Simulation summary

1. Pd<sub>3</sub>V<sub>2</sub> (space group No. 139), +1.5% uniaxial strain along [110]: PBEsol V/N 13.8 A^3/atom
2. C<sub>4</sub>H<sub>2</sub>N<sub>10</sub>O<sub>7</sub> (space group No. 7), at 3 GPa: r2SCAN+D3(BJ) V/N 9.5 A^3/atom; vs expt.: C4H2N10O7 (Pc) at ambient pressure: volume 10.80 Å³/atom (173 K, diffraction)
3. CdZn<sub>3</sub>Mg<sub>4</sub>Te<sub>8</sub> (space group No. 5): r²SCAN V/N 31.9 A^3/atom
4. PbHgBeSe<sub>4</sub> (space group No. 39): r²SCAN V/N 27.3 A^3/atom
5. Mn4Co8ZnIn3 (space group Pm-3m), +0.5% biaxial strain in the (110) plane: r²SCAN (remark: doubtful) V/N 13.2 A^3/atom
6. Hf₃SSeTe₄ (space group P3m1), -0.8% isotropic strain within the (0001) plane: rev-vdW-DF2 V/N 27.4 A^3/atom
7. Lu3CuGeS7 (space group P63), at 5 GPa: r²SCAN V/N 18.5 A^3/atom
8. AlGa<sub>5</sub>P<sub>4</sub>As<sub>2</sub> (space group No. 8): r²SCAN V/N 21.1 A^3/atom
9. Pt5S3Se6Te (space group P3m1), +0.75% biaxial strain in the (0001) plane: rev-vdW-DF2 V/N 20.1 A^3/atom
10. gamma-CuTi: SOGGA V/N 13.7 A^3/atom; vs expt.: volume 14.22 Å³/atom (diffraction)
11. NaCl-type neptunium monoarsenide: HISS V/N 24.5 A^3/atom; vs expt.: volume 24.67 Å³/atom (diffraction)
12. MgRuIrSn (space group F-43m): MS-B86bl V/N 15.5 A^3/atom